When beta-Ga2O3 (C2/m) is calculated with SCAN, the atomic volume is 11 Å³ per atom. Experimentally, it has a volume of 10.44 Å³/atom (273 K, diffraction).
When alpha-Ta2C (P-3m1) is calculated with optB86b-vdW, the atomic volume is 14 Å³ per atom. Measurements on it find a volume of 13.77 Å³/atom (293 K, diffraction).